Simulation summary

TiTaNbC3 (#164) was studied in PET-OMat-S (machine-learned potential) (remark: without LO-TO splitting), where its highest-frequency Γ mode without LO–TO splitting equals 681 1/cm.
SrZnO2 (P3121) was studied in HSE06, where its V/N equals 15.3 Å^3/atom. As measured, SrZnO2 (Pnma) has a volume of 13.90 Å³/atom (diffraction).
Within HSE06, Ti3VAl2C2 (#156) is found to have a mean density of states in a window of roughly ±0.2 eV centred on EF of 0.246 states/eV per atom, a VRH shear modulus G of 132.1 GPa, a Hill Young's modulus EH of 313.5 GPa, an elastic stiffness c11 of 353.6 GPa, an elastic stiffness c12 of 76.09 GPa and an elastic stiffness c13 of 81.53 GPa.
Within PBEsol, CdAlSbSe (#160) (remark: without LO-TO splitting) is found to have a highest-frequency Γ mode without LO–TO splitting of 337 1/cm.
ScNiF6 (#148) (pressure: 6 GPa) was studied in PBEsol (remark: doubtful; without LO-TO splitting), where its highest-frequency Γ mode without LO–TO splitting equals 612 1/cm.
Ga3Al2AsSb4 (R3m) (-1.6% uniaxial strain along [0001]) was studied in PET-MAD-S 1.6 (machine-learned potential), where its lowest q = 0 optical phonon frequency ν_opt (minus sign if imaginary) equals 33.07 1/cm.
Within PBEsol, K2MgH3F (#71) (pressure: 3 GPa) is found to have a V/N of 14.1 Å^3/atom.
SrIn4Bi2 (#12) was studied in N12, where its mean density of states in a window of roughly ±0.2 eV centred on EF equals 0.504 states/eV per atom.